Q: What does r²SCAN give for AlB2-type magnesium diboride?
A: The unscreened Drude plasma frequency ħω_p is 7.10 eV, the smallest principal value of unscreened ħω_p is 6.74 eV, the −ε_1/ε_2 at 633 nm is 1.3, the total solar absorptance of an opaque surface is 27 %, the visible light transmission (VLT) through a 10 nm film is 61 % and the width of the hyperbolic frequency range is 0.00 eV.
As measured, MgB2 (P6/mmm) has a plasma energy of 6.3 eV (in the basal plane, 295 K, ellipsometry and reflectivity).

Q: What does r²SCAN give for triclinic copper(II) titanate in P-1?
A: The m_e* is 3.50 m_e.

Task: estimate the r²SCAN+U+rVV10 shifted to the HSE06 gap result for trigonal Cs2NaCrCl6 in P-3m1.
Answer: ordinary refractive index at 589 nm 1.77 and index of refraction for c-polarized light (589 nm) 1.76

Task: estimate the r²SCAN result for hexagonal ScMo2 in P6_3/mmc.
Answer: abs. cross section per particle volume (small sphere in water, 400–700 nm) 12 μm²/μm³ and abs. cross section per particle volume (small sphere in water, 700–1350 nm) 3.4 μm²/μm³

Q: What does r²SCAN give for rhombohedral SrTh(BO3)2 in R-3?
A: The avg. Bader vol. (Sr) is 17.3 Å3, the avg. Bader vol. (Th) is 18.2 Å3, the avg. Bader vol. (B) is 1.7 Å3 and the avg. Bader vol. (O) is 16.6 Å3.

Task: estimate the r²SCAN result for hexagonal Zr2PtAl3 in P6_3/mmc.
Answer: total magnetic moment per atom 0.00 μB/atom

Task: estimate the r²SCAN result for NiRhZn3 in Cmcm.
Answer: unscreened Drude plasma frequency ħω_p 4.64 eV, smallest principal value of unscreened ħω_p 4.49 eV, lowest bulk plasmon energy 13.80 eV, −ε_1/ε_2 at 633 nm 0.29, total solar absorptance of an opaque surface 39 % and visible light transmission (VLT) through a 10 nm film 27 %

Q: What does r²SCAN+rVV10 give for hexagonal GaBi2 in P6/mmm?
A: The formation enthalpy is 0.22 eV per atom.